Simulation summary

1. TiV$_{2}$Rh$_{9}$ (space group P$\bar{3}$m1): r2SCAN+SOC V/N 13.6 Å^3/atom
2. SiTe$_{2}$ (space group Ibam), under an applied pressure of 6 GPa: HSE06+D3(BJ) V/N 24.8 Å^3/atom
3. AuRhCuZn (space group F$\bar{4}$3m): DFT (LDA) V/N 13.3 Å^3/atom
4. GaB$_{2}$N$_{2}$As (space group P3m1): DFT (LDA) V/N 11.0 Å^3/atom
5. TiV$_{2}$Ga$_{3}$ (space group Cmmm): DFT (LDA) V/N 13.7 Å^3/atom
6. HgGaAlTeS2Se (space group P1): PBEsol+D3(BJ) V/N 24.0 Å^3/atom
7. LiCdIrH$_{6}$ (space group F$\bar{4}$3m): BLYP+D3(BJ)+SOC V/N 8.4 Å^3/atom
8. tetragonal HgSc2Se4 (space group P-42m): hybrid DFT (HSE06) V/N 30.0 Å^3/atom
9. LiRh$_{2}$In (space group Fm$\bar{3}$m): GAM V/N 15.7 Å^3/atom
10. ZrNi$_{2}$Si$_{2}$ (space group I4/mmm), under an applied pressure of 7.5 GPa: WC V/N 13.0 Å^3/atom [experiment: ZrNi2Si2 (I4/mmm) at ambient pressure: volume = 13.61 Å³/atom (diffraction)]
11. TiTaNbC$_{3}$ (space group Imm2): PET-OMat-S (machine-learned potential) V/N 11.0 Å^3/atom
12. Ga3P2As (space group P63mc): PET-MAD-S 1.6+D3(BJ) (machine-learned potential) V/N 20.7 Å^3/atom
13. HfTiTe4 (space group P2/m), at 1.5 GPa: HSE06+D3(BJ) V/N 25.3 Å^3/atom
14. AgGeSeF (space group P4/nmm): DFT (r2SCAN) V/N 17.6 Å^3/atom
15. Mo3S2Se4 (space group P-3m1): rVV10 V/N 20.2 Å^3/atom
16. NiLa3O (space group Pm-3m): SevenNet-l3i5 (machine-learned potential) V/N 25.8 Å^3/atom
17. Ba$_{3}$CuN$_{2}$O (space group P4/mmm): hybrid DFT (HSE06) V/N 21.2 Å^3/atom
18. fcc Ag, +1% strain applied along the [110] axis: PET-MAD-S 1.6 (machine-learned potential) V/N 17.5 Å^3/atom [experiment: unstrained Ag (Fm-3m): volume = 17.05 Å³/atom (293 K, diffraction)]
19. W2SiGe3 (space group C2): DFT-PBEsol V/N 14.5 Å^3/atom
20. NiCu$_{3}$ (space group Pmmm): AM05 V/N 10.9 Å^3/atom
21. YAuCu (space group I4mm): DFT (r2SCAN) V/N 19.3 Å^3/atom
22. cubic MgO$_{2}$: DFT (r2SCAN) V/N 9.4 Å^3/atom
23. AgCdInS$_{3}$ (space group Cm): SCAN+rVV10 V/N 24.4 Å^3/atom
24. CaMgScWO$_{6}$ (space group Cm): DFT (LDA) V/N 11.2 Å^3/atom